Simulation summary

formula; space group; case; measured; functional; mean atomic volume [Å³ per atom]
HfGeSi4N8; F-43m; -; -; DFT (PBEsol); 9
tin rhenium selenide (SnReSe₄); P2/m; -; -; rev-vdW-DF2; 23
palladium nickel telluride (Pd₅NiTe₆); P3̄m1; -; -; DFT-LDA; 20
tantalum niobium nitride (TaNbN₂); P6̄m2; ordered P6̄m2 structure with 50% unlike-atom pairs; -; DFT (PBEsol); 10
Ga3AlAs2Sb2; R3m; +0.75% biaxial strain in the (0001) plane; -; DFT (PBE); 27
Tl₃GeF₇; P4/mbm; -; -; DFT (PBEsol); 17
zirconium silver copper silicide (Zr₂AgCuSi₄); P4̄m2; uniaxial strain ε = +1% along [110]; -; PET-OMat-S (machine-learned potential); 16
MoW₃GeSi₇; Cm; -; -; r2SCAN meta-GGA; 14
cadmium tin oxide (CdSnO₂); P4mm; pressurized to 0.5 GPa; -; rev-vdW-DF2; 17
hafnium zirconium tantalum selenide (HfZr₂TaSe₈); P2/m; -; -; optB88-vdW; 25
InB₄N₃As₂; Cm; -; -; rev-vdW-DF2; 14
Pb2Ge5Si5; P3m1; -; -; DFT (PBEsol); 24
Al₄PAs₃; Cm; -; -; DFT (PBE); 23
yttrium orthotantalate (YTaO₄); P4̄m2; -; YTaO4 (P2/c): volume 12.25 Å³/atom (diffraction); SevenNet-l3i5 (machine-learned potential); 12
cadmium nickel oxide (CdNi₄O₇); C2/c; -; -; PBE+U; 13
Sb2POCl; P4/nmm; -; -; DFT-LDA; 20
platinum zinc antimonide (Pt₃Zn₃Sb₂); Pmm2; pressurized to 2 GPa; -; PET-OMAD-S (machine-learned potential); 17
beta-tritin tetranitride; -; uniaxial strain ε = +1% along [0001]; -; DFT (PBE); 18
rutile tin(IV) oxide; P4₂/mnm; -; volume 11.92 Å³/atom (diffraction); r2SCAN meta-GGA; 12
manganese cobalt phosphide (MnCoP); Pnma; -1.5% equibiaxial strain in (001); unstrained MnCoP (Pnma): volume 11.64 Å³/atom (diffraction); MACE-MPA-0 (machine-learned potential); 11
GaInSeTe; Ima2; -; -; r2SCAN meta-GGA; 29
AlB2P2As; Imm2; -1% uniaxial strain along [010]; -; PET-OMAD-S (machine-learned potential); 15
calcite LuBO3; R-3c; -; volume 11.31 Å³/atom (diffraction); DFT (PBEsol); 11
HfBaO₂S; P4/mmm; pressurized to 3 GPa; -; DFT (PBEsol); 17
barium strontium titanium oxide (BaSr₂Ti₃O₉); P3̄m1; +2.25% equibiaxial strain in (0001); -; rigid-ion Morse (force field); 13
copper tantalum niobium oxide (Cu₂TaNbO₆); R3; -; -; PBE+U; 11
AgIn2N; P4/mmm; -; -; PET-OMat-S (machine-learned potential); 25
GeSi₅N₈; Pm; -0.5% equibiaxial strain in (010); -; DFT (PBEsol); 11
ZrSiC2; Cm; at 1.5 GPa; -; DFT (PBE); 12
Al₄PAs₂Sb; Pm; uniaxial strain ε = +0.8% along [001]; -; GFN1-xTB (tight binding); 22
gallium yttrium phosphide (Ga₇YP₈); P3m1; -; -; GFN1-xTB (tight binding); 23
Zintl phase sodium thallide; -; -; volume 26.19 Å³/atom (diffraction); DFT (PBE); 28